{"formula": "NaICl2", "sg": "C2/c", "case": "(001) biaxial strain, ε∥ = +2%, ε⊥ = 0", "xc": "HSE06", "calculated band gap [eV]": 2.7}
{"formula": "θ-manganese mononitride", "sg": "I4/mmm", "case": "+2.4% (001) biaxial strain", "observed": "unstrained MnN (I4/mmm): a = 2.994, c = 4.175 Å (synchrotron powder X-ray diffraction)", "xc": "r2SCAN", "lattice constant a [Å]": 3.048, "lattice constant c [Å]": 4.099, "density [g/cm³]": 6.013, "mean distance to the nearest neighbour [Å]": 2.050, "shortest distance from Mn to its first shell of neighbours [Å]": 2.050, "longest distance from Mn to its first shell of neighbours [Å]": 2.155}
{"formula": "La4O4TeS", "sg": "Cmmm", "case": "+1.6% (100) biaxial strain", "xc": "r2SCAN", "calculated band gap [eV]": 2.7}
{"formula": "ordered In0.75Al0.25P0.25As0.75", "sg": "R3m", "case": "[1-100] axis strained uniaxially by +3%", "xc": "PBEsol", "energy relative to the unstrained cell [meV/atom]": 5.983, "uniaxial stress, positive in tension [GPa]": 2.473}
{"formula": "CuAt", "sg": "F-43m", "xc": "PET-MAD-S 1.6 (machine-learned potential)", "remark": "without LO-TO splitting", "highest zone-center phonon [cm-1]": 119}
{"formula": "BeCN2", "sg": "I-42d", "xc": "PBEsol", "lowest optical phonon at the zone centre (negative if imaginary) [cm⁻¹]": 134.3, "mean lattice thermal conductivity at 300 K [W/(m K)]": 23.88, "lattice thermal conductivity across the c axis at 300 K [W/(m K)]": 18.91, "lattice thermal conductivity along the c axis at 300 K [W/(m K)]": 33.80, "mean lattice thermal conductivity at 300 K with a single isotope of each element [W/(m K)]": 23.91}
{"formula": "AgZrTa", "sg": "Cmme", "xc": "WC", "density of states within about 0.2 eV of the Fermi level [states/eV per atom]": 0.963}
{"formula": "CdZnTe2", "sg": "R3m", "xc": "r2SCAN+rVV10", "calculated band gap [eV]": 1.3}
{"formula": "TiTa2W3", "sg": "P-3m1", "xc": "HSE06", "calculated band gap [eV]": 0.0}
{"formula": "tellurium dioxide", "sg": "Fdd2", "case": "(001) biaxial strain, ε∥ = +3%, ε⊥ = 0", "xc": "PBEsol", "energy relative to the unstrained cell [meV/atom]": 10.75, "mean in-plane stress, positive in tension [GPa]": 3.423}
{"formula": "gallium(III) oxide", "sg": "Pbcn", "xc": "PBEsol", "highest zone-centre vibration of the computed cell [cm⁻¹]": 707.9}
{"formula": "ordered Al0.5In0.5N", "sg": "P-4m2", "case": "[100] axis strained uniaxially by +2%", "observed": "Al0.5In0.5N (alloy, wurtzite, P63mc): optical gap 2.56 eV (film, sputtered on sapphire, degenerate n-type 10^20-10^21 cm-3, Burstein-Moss shifted)", "xc": "HSE06", "calculated smallest direct gap [eV]": 2.173}
{"formula": "Zr6PtAl2", "sg": "P-62m", "xc": "PBEsol", "density of states within about 0.2 eV of the Fermi level [states/eV per atom]": 1.099, "shear modulus (Hill average) [GPa]": 51.70, "Young's modulus (Hill average) [GPa]": 134.9, "elastic constant C11 [GPa]": 189.8, "elastic constant C12 [GPa]": 87.26, "elastic constant C13 [GPa]": 78.00}
{"formula": "NbMo5PtAl", "sg": "Pmm2", "xc": "PBEsol", "volume [Å³/atom]": 15}
{"formula": "ordered Sc0.5Ga0.5N", "sg": "Pmmn", "xc": "r2SCAN", "lowest optical phonon at the zone centre (negative if imaginary) [cm⁻¹]": -69.98}
{"formula": "ordered BaPtZn0.75Cd0.25", "sg": "Imm2", "xc": "PBEsol", "volume [Å³/atom]": 26}
{"formula": "MnCuGa", "sg": "P6_3/mmc", "case": "(11-20) biaxial strain, ε∥ = +2.4%, ε⊥ = 0", "xc": "SevenNet-l3i5 (machine-learned potential)", "energy relative to the unstrained cell [meV/atom]": 7.895, "mean in-plane stress, positive in tension [GPa]": 3.627}
{"formula": "CaMg2PdPt", "sg": "Cmcm", "xc": "r2SCAN", "density [g/cm³]": 6.289, "mean distance to the nearest neighbour [Å]": 2.752, "lattice constant a [Å]": 5.895, "lattice constant b [Å]": 11.86, "lattice constant c [Å]": 5.895, "mean distance from Pt to its 5 nearest neighbours [Å]": 2.651}
{"formula": "Ga3NAs2", "sg": "I-4m2", "xc": "r2SCANh", "calculated band gap [eV]": 0.4}
{"formula": "Nd3BaN", "sg": "Pm-3m", "xc": "PBEsol+U", "magnetic moment [μB/atom]": 1.9}
{"formula": "Zr3WN4", "sg": "Pmm2", "xc": "r2SCAN", "electron-phonon coupling constant λ": 0.572, "electrons' mean free path at 300 K [nm]": 3.690}
{"formula": "LiLuTe2", "sg": "P-3m1", "xc": "r2SCAN+D3(BJ)-ATM", "volume [Å³/atom]": 27}
{"formula": "ScCo2CSi", "sg": "Fmm2", "xc": "BEEF-vdW", "density of states within about 0.4 eV of the Fermi level [states/eV per atom]": 0.573}
{"formula": "CoPt2Ni", "sg": "P4/mmm", "xc": "PBEsol", "remark": "without LO-TO splitting", "highest zone-center phonon [cm-1]": 242}